| compound | space group | case | method | remark | result | measured |
|---|---|---|---|---|---|---|
| Pt3SeS5 | P3m1 | - | SG4 | doubtful: it includes the strain energy of another functional's geometry | E_f -0.37 eV atom⁻¹ | - |
| Cu2ZrHf | P4mm | - | RPA@r²SCAN | - | E_f -0.15 eV atom⁻¹ | - |
| Al3NPAs | Imm2 | +1% uniaxial strain along [010] | PET-OMat-S (machine-learned potential) | - | strain energy 0.807 meV atom⁻¹; applied uniaxial stress (σ > 0 for tension) 1.461 GPa | - |
| beta-BeO | - | +2% strain along [110], no Poisson relaxation | GLLB-SC | - | calculated minimum direct band gap 10.82 eV | unstrained BeO (wurtzite, P63mc): band gap 10.6 eV |
| Mg3HgTe4 | Amm2 | - | CAM-B3LYP | - | calculated minimum direct band gap 4.244 eV | - |
| CaH2CdO2Cl2 | P3m1 | - | PBEsol | - | m_e* 0.43 mₑ | - |
| MgCdSSe | Pmm2 | +1.6% biaxial strain in the (010) plane, other dimensions held | r2SCAN | - | avg. NN distance r_NN 2.541 Å; smallest first-neighbour distance of magnesium 2.497 Å; maximum first-shell bond length around magnesium 2.584 Å | - |
| AlAuSc2 | P4/mmm | - | r2SCAN | - | product of resistivity and electron mean free path in the ab plane 17.82 10⁻¹⁶ Ω m²; c-axis resistivity–mean free path product 10.82 10⁻¹⁶ Ω m² | - |